First-principles data

At the HSE06 level, Ag2CdSiSe3Te in No. 8 ((100) in-plane biaxial strain of +3%, no out-of-plane cell relaxation) shows an average nearest-neighbour interatomic distance of 2.496 Å, a minimum first-shell distance around Ag of 2.726 Å and a longest Ag–X distance (X = first-shell neighbor) of 2.812 Å.
At the PBE0+SOC level, Ba2TeI2 in No. 166 shows a calculated bandgap energy of 3.80 eV.
At the PBEsol+DMFT level, NaVI3 in No. 194 (remark: not the ground state) shows a largest screened d-shell local moment in the paramagnetic phase of 3.002 μ_B and a maximum instantaneous local moment of a d shell of 3.093 μ_B.
According to r²SCAN, Cs3AuI2 in No. 139 has a conduction-band effective mass of 0.58 mₑ.
At the PBEsol level, InAl4As3Bi2 in Imm2 shows an E_form of -0.13 eV/atom.
At the MGGAC level, Ti3MnFe2 in No. 123 (at 2 GPa) shows a N(E) within ~0.2 eV of E_F of 0.414 states/eV per atom, a spin polarization near E_F of -56.50 % and a maximum atom-resolved spin moment of 1.294 μ_B.
According to r²SCAN, Al5P3O3 in No. 25 has an E_form of -1.64 eV/atom.
At the HSE06 level, Nb2VBi in P4/mmm shows a calculated bandgap energy of 0.00 eV.
According to r²SCAN+D3(BJ)-ATM, TaPt2S5Te in No. 8 has an atomic volume of 21.0 Å³/atom.
At the PET-MAD-S 1.6 (machine-learned potential) level, Zr3RhZn3Ge2 in No. 189 shows a bulk modulus K of 130 GPa.
At the r²SCAN level, Ba2Te2SeS in P1 (+2.4% biaxial strain in the (001) plane, other dimensions held) shows a lowest Γ-point phonon frequency excluding acoustic modes (imaginary reported as negative) of 31.30 cm^-1.
At the PBEsol level, lithium tellurite (Li2TeO3) in No. 150 (remark: doubtful) shows a harmonic mean of the directional hole effective masses of 2.268 mₑ.
At the PBEsol level, lithium hydrogen selenide (LiHSe) in No. 160 shows an atomic volume of 15.1 Å³/atom.
At the r²SCAN level, SrHfV2O8 in No. 12 (uniaxial strain ∥ [001]: +1.5%, transverse dimensions constant) shows a static ε_r of 14.2.
According to HSE06, BaSrS2O8 in No. 148 (same cell size and shape as BaSrSe2O8) has a calculated bandgap energy of 7.34 eV.
According to DD-r²SCANH, chalcopyrite magnesium silicon phosphide (-2% uniaxial deformation along [110]) has a calculated bandgap energy of 2.32 eV. When unstrained MgSiP2 (chalcopyrite, I-42d) is measured, the band gap is 2.34 eV (UV-vis-NIR transmittance).
According to HISS, CsKH2S2 in Pm has a calculated bandgap energy of 4.60 eV.
According to SevenNet-l3i5 (machine-learned potential), Cs2RbScF6 in No. 225 has an atomic volume of 21.7 Å³/atom.
At the r²SCAN level, MgCdHg2S4 in Pm (remark: without LO-TO splitting) shows a highest-frequency Γ mode without LO–TO splitting of 336 cm^-1.
According to GLLB-SC, CdZn5S4Se2 in P3m1 has a calculated smallest valence-to-conduction band gap at the same k-point of 2.530 eV.
According to PBEsol, MgCd3HgSe5 in No. 160 has an atomic volume of 27.9 Å³/atom.
According to PET-OMat-S (machine-learned potential), PtNi3 in No. 166 (+3% shear, axes [1-100] and [0001]) has a lowest Γ-point phonon frequency excluding acoustic modes (imaginary reported as negative) of 67.26 cm^-1.
At the PBEsol level, SrNiTeO6 in P312 (+2.4% biaxial strain in the (0001) plane) shows a strain-induced change in total energy of 12.06 meV/atom and a mean in-plane stress σ_∥ (positive = tensile) of 6.010 GPa.
At the r²SCAN level, magnesium cyanamide (MgCN2) in No. 166 (+3% uniaxial deformation along [0001]) (remark: without LO-TO splitting) shows a highest-frequency Γ mode without LO–TO splitting of 2146 cm^-1.
According to PET-MAD-S 1.6 (machine-learned potential), copper(II) oxide (CuO) in No. 131 (-1.6% uniaxial deformation along [100]) (remark: without LO-TO splitting) has a highest-frequency Γ mode without LO–TO splitting of 543 cm^-1. When unstrained CuO (monoclinic (tenorite), C2/c) is measured, the highest zone-centre phonon is 625 cm⁻¹ (powder, 300 K, Raman spectroscopy).
According to B3PW91, Rb3BAs2 in No. 15 (+3.6% shear, axes [001] and [010]) has a calculated bandgap energy of 2.49 eV.
At the r²SCAN level, CdPb3Sn2S6 in Pm (at 6 GPa) shows a lowest Γ-point phonon frequency excluding acoustic modes (imaginary reported as negative) of -89.24 cm^-1.
At the r²SCANh+SOC level, wurtzite cadmium telluride in No. 186 shows an atomic volume of 35.1 Å³/atom. When CdTe (F-43m) is measured, the volume is 34.01 Å³/atom (diffraction).
According to r²SCAN, RuCuBi2O6 in No. 146 (remark: not the ground state; doubtful) has a Voigt-Reuss-Hill Poisson ratio ν_VRH of 0.413, a longitudinal sound speed in the polycrystalline material of 3.774 km s⁻¹, a polycrystalline transverse sound velocity of 1.450 km s⁻¹ and a θ_D from elastic constants of 210.2 K.
At the GW (G₀W₀@r²SCAN) level, strontium orthogermanate (Sr2GeO4) in No. 11 (at 4 GPa) shows a calculated smallest valence-to-conduction band gap at the same k-point of 6.271 eV.
At the LDA level, ScAgGa in P-6m2 shows an atomic volume of 17.3 Å³/atom.
According to PBEsol+SOC, CuFeSb in No. 129 has a calculated bandgap energy of 0.00 eV.